W2SeTe3 (P3m1), +2.4% [11-20] uniaxial strain, lateral dimensions fixed | PBE0 | theoretical direct gap E_g,dir: 1.865 eV
Li2LuInO4 (I-4m2), in the Li2ScInO4 lattice | HSEsol | theoretical direct gap E_g,dir: 4.573 eV
CuAu-ordered InGaP2 | LDA (VWN) | theoretical direct gap E_g,dir: 0.778 eV [expt.: Ga0.5In0.5P (alloy, F-43m): band gap 1.85 eV (direct)]
α-PbO2-type titanium dioxide | PBEsol | theoretical direct gap E_g,dir: 2.721 eV [expt.: TiO2 (anatase, I41/amd): smallest direct gap 3.98 eV (experiment quoted from earlier work)]
Y3InN4 (R-3m) | PBEsol | theoretical direct gap E_g,dir: 1.381 eV
Ba2ZrTiO6 (P4mm), started as Cm | PBE | theoretical direct gap E_g,dir: 2.488 eV
Ge4SSe3 (Pm), under uniaxial strain of +1% in the [100] direction | PBEsol0 | theoretical direct gap E_g,dir: 2.219 eV
SrPbHf2O6 (Pmm2), in the BaPbHf2O6 lattice | PBE0@PBE | theoretical direct gap E_g,dir: 5.521 eV
Hf2SnSiO8 (I-4m2) | WC | theoretical direct gap E_g,dir: 3.493 eV
TiSiC2 (P3m1), under 12 GPa pressure | GW (G0W0 from PBE) | theoretical direct gap E_g,dir: 1.724 eV
BaB2SnO6 (R-3) | HSE06@PBE | theoretical direct gap E_g,dir: 5.969 eV
Rb2P3 (Fmmm), on the lattice of Rb2As3 | r2SCAN | theoretical direct gap E_g,dir: 1.086 eV
GaP (gallium phosphide) | HSE06@PBE | theoretical direct gap E_g,dir: 2.793 eV [expt.: smallest direct gap 2.78 eV (298 K, at zone centre)]
CdBeSeTe (P3m1) | HSE06@PBE | theoretical direct gap E_g,dir: 1.014 eV
Hg2ZnTe3 (C2), under uniaxial strain of +0.5% in the [100] direction | PBE | theoretical direct gap E_g,dir: 0.855 eV
BiSbTe3 (R3m), [11-20]–[1-100] shear strain: +4.5% | HSE03 (remark: doubtful: the gap is so narrow that the bands may be crossed or inverted) | theoretical direct gap E_g,dir: 0.078 eV
TiGe3O8 (Cmmm), in the TiSi3O8 lattice | PBEsol | theoretical direct gap E_g,dir: 2.163 eV
HfBr4 (P-43m) | r²SCAN+rVV10 | theoretical direct gap E_g,dir: 4.490 eV
orthorhombic ZnSiN2 (Pna21), -1% uniaxial strain along [001] | HSE06 | theoretical direct gap E_g,dir: 5.247 eV
HgSnBr6, sheet | PBE+D3(BJ) | theoretical direct gap E_g,dir: 1.726 eV
layered perovskite KLaTiO4, under biaxial strain of +1.6% in the (001) plane | PBEsol | theoretical direct gap E_g,dir: 2.492 eV [expt.: unstrained KLaTiO4 (P4/nmm): band gap 4.09 eV (powder)]
LaBiAl2O6 (P42/mcm), under biaxial strain of -3% in the (001) plane | HSE06@PBE | theoretical direct gap E_g,dir: 4.207 eV
β-silicon nitride, under biaxial strain of +1.5% in the (0001) plane | HSE06@PBE | theoretical direct gap E_g,dir: 6.001 eV [expt.: unstrained Si3N4 (c (cubic), Fd-3m): band gap 4.8 eV]
HfZr3O8 (P1), +3% uniaxial strain along [001], other dimensions held | HSE06@PBE | theoretical direct gap E_g,dir: 5.758 eV
LiBeSb (P63mc) | GW (G0W0 from PBE) | theoretical direct gap E_g,dir: 1.743 eV
SnO (tin monoxide) (Pmn21), under uniaxial strain of -0.5% in the [001] direction | GLLB-SC | theoretical direct gap E_g,dir: 2.934 eV [expt.: unstrained SnO (P4/nmm): smallest direct gap 2.27 eV]
InGaAlSb3 (P3m1), under uniaxial strain of +2.4% in the [11-20] direction | r2SCAN (remark: doubtful: the gap is so narrow that the bands may be crossed or inverted) | theoretical direct gap E_g,dir: 0.116 eV
SnSi3O8 (P2/m) | PBEsol | theoretical direct gap E_g,dir: 2.659 eV
Hf2S3O (P21), -2.4% biaxial strain in the (001) plane | HSE06@PBE | theoretical direct gap E_g,dir: 2.580 eV
Al2O3 (alumina) (Pnnm) | PBE | theoretical direct gap E_g,dir: 3.398 eV [expt.: Al2O3 (R-3c): band gap 8.8 eV]
BaS (barium sulfide) (F-43m) | HSE06 | theoretical direct gap E_g,dir: 4.321 eV [expt.: BaS (NaCl structure, Fm-3m): smallest direct gap 3.94 eV (2 K, at X)]
Ge4SOSeTe (Pm) | rVV10 | theoretical direct gap E_g,dir: 0.492 eV